Simulation summary

Sn5GeSi10 (P2), +2% biaxial strain in the (100) plane by HSE -> computed E_gap 0.32 eV
Ge5S4Se4Sn3, nanosheet, under an in-plane biaxial strain of +3% by HSE -> computed E_gap 1.49 eV
GaAlSe3 (Cm) by HSE06@PBE -> computed E_gap 1.36 eV
Al2AsGa2P3 (#6), P = 1.5 GPa by HSE06@PBE -> computed E_gap 1.91 eV
tetragonal BaO3Ti (#99) by r2SCAN+rVV10 -> computed E_gap 2.23 eV; vs experiment: band gap 3.05 eV (approximate value)
stibnite-type Bi2S3 by DFT-LDA -> computed E_gap 1.07 eV; vs experiment: band gap 1.3 eV (orthorhombic)
HfN2Ti (#123), sheared by +3.6% between the [100] and [001] axes by PW91 -> computed E_gap 0.00 eV
anatase-type O2Zr, biaxially strained by -2% in the (110) plane by HSE -> computed E_gap 5.48 eV; vs experiment: unstrained O2Zr (phase not stated): band gap 5.8 eV
LuAgS2 (I41/amd), +1.6% biaxial strain in the (100) plane, other dimensions held by r²SCAN -> computed E_gap 1.18 eV
B4GaTa (#47) by GGA-PBE -> computed E_gap 0.00 eV
MgO8Ti4 (#166), +1.5% (0001) biaxial strain, out-of-plane dimension fixed by GGA-PBEsol -> computed E_gap 0.00 eV
Co7W (#25), constrained to the FeCo7 lattice by DFT-LDA -> computed E_gap 0.00 eV
Pt5Sr (#191), constrained to the CaPt5 lattice by AM05 -> computed E_gap 0.00 eV
B20 NiSi (P213) by WC -> computed E_gap 0.00 eV; vs experiment: NiSi (Pnma): band gap 0 eV (a metal, no gap)
As2Se3 (C2/m), -2% uniaxial strain along [001] by HSE06@PBE (remark: doubtful: the k-points may have missed a band edge, or a crossing of bands) -> computed E_gap 0.94 eV; vs experiment: unstrained As2Se3 (amorphous): optical gap 1.76 eV (Tauc plot)
zinc-blende GaN (#216) by HSE -> computed E_gap 2.79 eV; vs experiment: band gap 3.23 eV (zincblende, 298 K)
GeN4Si2 (#74), sheared by +3.38% between the [010] and [001] axes by GFN1-xTB (tight binding) -> computed E_gap 1.25 eV
GaNPSb (#6), uniaxially strained by +0.75% along [001] by GGA-PBEsol -> computed E_gap 0.00 eV
MoVZn6 (#123), biaxially strained by +0.8% in the (100) plane by GGA-PBEsol -> computed E_gap 0.00 eV
HfS4Sn, nanosheet by HSE -> computed E_gap 1.15 eV
Al3AsGa3P5 (#25) by HSE06@PBE -> computed E_gap 2.08 eV
CaO6SnSrTi (#47), P = 10 GPa by rSCAN -> computed E_gap 3.48 eV
AlB3N4 (#25), P = 1.5 GPa by HSE -> computed E_gap 3.79 eV
As3Ga4P (#156), P = 4.5 GPa by GGA-PBE -> computed E_gap 0.75 eV; vs experiment: As3Ga4P (alloy, F-43m): band gap 1.72 eV (film, photoluminescence)
Se2Si, nanosheet by PBE+rVV10L -> computed E_gap 0.45 eV
B5GaN6 (#189), -2.4% (11-20) biaxial strain, out-of-plane dimension fixed by HSE06@PBE -> computed E_gap 5.22 eV
Co7CuTa4 (#12), biaxially strained by -0.5% in the (100) plane by GGA-PBEsol -> computed E_gap 0.00 eV
HfO4Zr (#14) by HSE06@PBE -> computed E_gap 5.59 eV
Cu5O8Zn3 (#99) by HSE -> computed E_gap 0.00 eV
Cd2MgO6Zn3 (#8), +3.6% (100) biaxial strain, out-of-plane dimension fixed by PBEsol+D3(BJ) -> computed E_gap 0.45 eV
Ge4SSe3 (#6) by r²SCAN -> computed E_gap 1.01 eV; vs experiment: GeS0.25Se0.75 (alloy, Pnma): band gap 1.27 eV (nanostructure, diffuse reflectance)
In4S2SeTe (#156), ordered, space group P3m1, 0% unlike pairs by HSE06@PBE -> computed E_gap 0.80 eV